Simulation summary

Calculations on HfTi$_2$N (Cmmm) with DFT (LDA) yield a near-Fermi-level density of states (DOS, window half-width ≈ 0.2 eV) of 0.411 states/eV per atom and a mean magnitude of the group velocity on the Fermi surface of 3.841 10⁵ m/s. Calculations on Heusler Co2MnSb (Fm-3m) (at 1.5 GPa) with DFT-PBEsol yield a near-Fermi-level density of states (DOS, window half-width ≈ 0.2 eV) of 0.783 states/eV per atom, a mean magnitude of the group velocity on the Fermi surface of 2.614 10⁵ m/s, a spin polarization near E$_F$ of -44.63 % and a highest spin magnetic moment among all atomic sites of 3.394 μB. With DFT-PBEsol, we obtain for Co$_5$Si (P2/m) (remark: doubtful: it relaxed to a cell whose proportions differ from the given one's by over 8%) a magnetic moment per atom of 0.96 μB per atom. Calculations on HgSb2S4 (C2/m) with DFT-PBEsol yield an electron band mass of 0.32 m₀. With DFT-HSE06, we obtain for ScRhNiZn (F$\bar{4}$3m) a C$_{44}$ of 75.13 GPa and a VRH Poisson's ratio of 0.369. With AM05, we obtain for Ga$_2$Se$_2$Te (I4$_1$md) (uniaxial [001] strain of +0.5%) a cell volume per atom of 29.1 Å³/atom. In experiments on unstrained Ga2Se2Te (I41md), the volume is 28.26 Å³/atom (diffraction). Calculations on Sn$_2$GeSSe$_5$ (P3m1) with DFT-r2SCAN (remark: doubtful: the gap is so narrow that the bands may be inverted) yield a hole conductivity effective mass (directional harmonic mean) of 0.572 m₀. With PET-MAD-S 1.6 (machine-learned potential), we obtain for Na$_2$InGaSe$_4$ (I$\bar{4}$2m) a C$_{44}$ of 3.12 GPa and a VRH Poisson's ratio of 0.396. Calculations on TiNbVW (F$\bar{4}$3m) (under 6 GPa) with DFT-PBEsol yield a cell volume per atom of 15.0 Å³/atom. Calculations on Zr$_2$PtNiGe$_2$ (R3m) with DFT-HSE06 yield a calculated E$_g$^dir of 1.703 eV. Calculations on BaGa$_2$H$_6$ (R3m) with HSE06+D3(BJ) (remark: without LO-TO splitting) yield a highest optical phonon frequency at Γ of 1845 cm^-1. With LDA (VWN), we obtain for fluorite-type AuAl$_2$ a near-Fermi-level density of states (DOS, window half-width ≈ 0.2 eV) of 0.307 states/eV per atom and a mean magnitude of the group velocity on the Fermi surface of 10.90 10⁵ m/s. With vdW-DF-cx, we obtain for Ir$_4$N (Pm$\bar{3}$m) an enthalpy of formation of 0.68 eV atom⁻¹. Calculations on Cu3Hg2In3Te8 (P-4) with SevenNet-l3i5 (machine-learned potential) yield an enthalpy of formation of -0.26 eV atom⁻¹. Calculations on Hf$_3$ZrN$_3$ (R3m) with optB86b-vdW yield a calculated band gap of 0.00 eV. Calculations on Hf2Ru (P4/mmm) (on the lattice of Ta2Ru) with GAM yield a calculated band gap of 0.00 eV.